Calculations on intermetallic HfRhPdCu (Pmmm) with hybrid DFT (HSE06) (remark: doubtful: it includes the strain energy of another functional's geometry) yield a formation energy of -0.83 eV atom⁻¹. Calculations on hcp Ti (under +4.5% shear between [11-20] and [1-100]) with optB88-vdW yield an average DOS within approximately ±0.2 eV of the Fermi level of 1.226 states/eV per atom, an average v_F of 2.582 10⁵ m/s, a strain energy of 5.558 meV/atom and a shear stress of 2.021 GPa. Calculations on LaOBr (P4/nmm) with evGW0@PBEsol yield a calculated VBM–CBM gap of 7.38 eV. As measured, LaOBr (P4/nmm) has a band gap of 5.35 eV (powder, diffuse reflectance). Calculations on intermetallic WMnRuAl (F-43m) with SCAN yield an average DOS within approximately ±0.2 eV of the Fermi level of 0.161 states/eV per atom and an average v_F of 3.285 10⁵ m/s. Calculations on Cd5HgSe4Te2 (P3m1) with rev-vdW-DF2 yield a cell volume per atom of 32.1 Å3/atom. With BEEF-vdW, we obtain for NaLi3B2F10 (C2/m) a calculated VBM–CBM gap of 7.30 eV. With optB88-vdW, we obtain for intermetallic LaPdSn (P-6m2) an average DOS within approximately ±0.2 eV of the Fermi level of 0.463 states/eV per atom and an average v_F of 4.646 10⁵ m/s. Calculations on MgZnHfTiN4 (P2/m) (biaxially strained by +2.4% in the (001) plane, cell otherwise fixed) with DFT (PBEsol) yield a softest optical mode frequency at q = 0 (negative if unstable) of -236.1 cm⁻¹. Calculations on indium gallium sulfide (InGaS3) (P21/m) with optB88-vdW (remark: doubtful) yield an effective mass of electrons of 0.44 mₑ. Calculations on KTlSeS (Ima2) (uniaxial strain ∥ [010]: +2.25%, transverse dimensions constant) with DFT (PBEsol) (remark: doubtful) yield a one-third of the trace of the high-frequency dielectric tensor of 6.802 and a directionally averaged long-wavelength refractive index of 2.608. Calculations on strontium oxide (SrO2) (Immm) with r2SCAN+D3(BJ)-ATM yield an ε_s of 8.5. Calculations on Al4P3As (Amm2) ((010) in-plane biaxial strain of -4.5%) with DFT (PBEsol) (remark: without LO-TO splitting) yield a top zone-centre optical mode of 460 cm⁻¹.